## Cu$_{2}$HgPbS$_{4}$ (I-42m, No. 121), under an applied pressure of 3 GPa
r2SCAN results
atomic volume: 21.3 Å3/atom

## berndtite (tin(IV) sulfide) (P-3m1, No. 164), sheared by +2.4% between the [0001] and [11-20] axes
PET-OMat-S+D3(BJ) (machine-learned potential) results
E$_{strained}$ − E$_{unstrained}$: 0.311 meV atom⁻¹
shear stress τ: 0.155 GPa

## zinc zirconate (R-3, No. 148)
r2SCAN+rVV10 results
E$_{f}$: -2.83 eV per atom

## MoRh2Zn (P4/mmm)
vdW-DF2 results
lowest optical-branch frequency at the BZ center (negative for an imaginary mode): 113.5 1/cm

## NaCl$_{2}$ (C2/m, No. 12)
HISS results
remark: doubtful: it relaxed to a cell whose proportions differ from the given one's by over 8%; without LO-TO splitting
highest optical phonon frequency at Γ: 559 1/cm

## LaTlSe$_{2}$ (P6$_{3}$/mmc, No. 194)
PBEsol results
elastic Debye temperature θ$_{D}$: 177.3 K

## VRuAs (F-43m, No. 216)
PBEsol results
atomic volume: 15.6 Å3/atom

## ordered In$_{0.2}$Al$_{0.8}$Sb (R3m, No. 160)
PBEsol results
remark: doubtful
m$_{e}$*: 0.16 mₑ

## CdIn4P4Se (R3m), +2.4% shear strain between [1-100] and [11-20]
HSE06 results
theoretical direct band gap: 1.144 eV
E$_{strained}$ − E$_{unstrained}$: 1.654 meV atom⁻¹
shear stress τ: 0.839 GPa

## Zr$_{6}$Al$_{2}$GaC$_{3}$ (C2/m, No. 12), under biaxial strain of -3% in the (001) plane
PBEsol results
atomic volume: 16.1 Å3/atom

## TaTiHfNb$_{3}$Si$_{4}$ (Pm, No. 6)
PET-OMat-S (machine-learned potential) results
atomic volume: 16.2 Å3/atom

## ordered HfS$_{1.5}$Se$_{0.5}$ (Pm, No. 6), -2.25% (100) biaxial strain, out-of-plane dimension fixed
rVV10 results
theoretical VBM–CBM gap: 0.50 eV

## L11 silver antimony telluride
PET-OMAD-S (machine-learned potential) results
remark: without LO-TO splitting
highest optical phonon frequency at Γ: 147 1/cm

## monoclinic lanthanum niobate, +1.6% [001] uniaxial strain
M11 results
theoretical direct band gap: 11.24 eV
expt.: LaNbO4 (C2/c): optical gap = 4.35 eV (from a fit that allows for excitons, at an unstated temperature, by diffuse reflectance, on a powder)

## CoPd$_{3}$ (P4/mmm, No. 123), under biaxial strain of +2% in the (001) plane
SOGGA results
atomic volume: 13.7 Å3/atom

## Sc$_{2}$TiPtN (P4/mmm, No. 123)
AM05 results
DOS near E$_{F}$ (about ±0.2 eV): 0.877 states/eV per atom

## ZrTiPd$_{2}$Cu$_{2}$Al$_{2}$ (P-4m2, No. 115)
HSE06 results
DOS near E$_{F}$ (about ±0.2 eV): 0.315 states/eV per atom

## W$_{3}$MoS$_{7}$O (Pm, No. 6)
HLE17 results
m$_{e}$*: 0.77 mₑ

## NiAs-type niobium monosulfide
r2SCAN results
lattice parameter a: 3.298 angstrom
c-axis lattice parameter: 6.628 angstrom
volumetric mass density: 6.647 g/cc
mean nearest-neighbor separation: 2.524 angstrom
min. Nb–1NN distance: 2.524 angstrom
distance from niobium to the furthest atom in its first coordination sphere: 2.524 angstrom
expt.: a = 3.32, c = 6.46 Å (NiAs type)

## Ge$_{2}$SnS$_{2}$Te (P3m1, No. 156)
PBEsol results
remark: doubtful: it relaxed to a cell whose proportions differ from the given one's by over 8%
m$_{h}$* (harmonic average over directions): 0.131 mₑ
Hill-averaged shear modulus G$_{H}$: 25.59 GPa
Hill Young's modulus E$_{H}$: 64.97 GPa
stiffness matrix element C11: 104.0 GPa
stiffness matrix element C12: 25.92 GPa

## RbF2 (I4/mmm), +1% uniaxial strain along [100]
MS-PBEl results
DOS near E$_{F}$ (about ±0.2 eV): 1.680 states/eV per atom
⟨v$_{F}$⟩: 0.649 10⁵ m/s

## CsCl-type LaIn (Pm-3m)
optB88-vdW results
remark: without LO-TO splitting
highest optical phonon frequency at Γ: 103 1/cm

## RaSrSTe (R3m, No. 160), uniaxial [0001] strain of +3%, laterally clamped
r2SCAN+rVV10 results
theoretical direct band gap: 2.434 eV

## pyrite-type platinum pernitride, under biaxial strain of +0.8% in the (001) plane
PBEsol results
atomic volume: 9.3 Å3/atom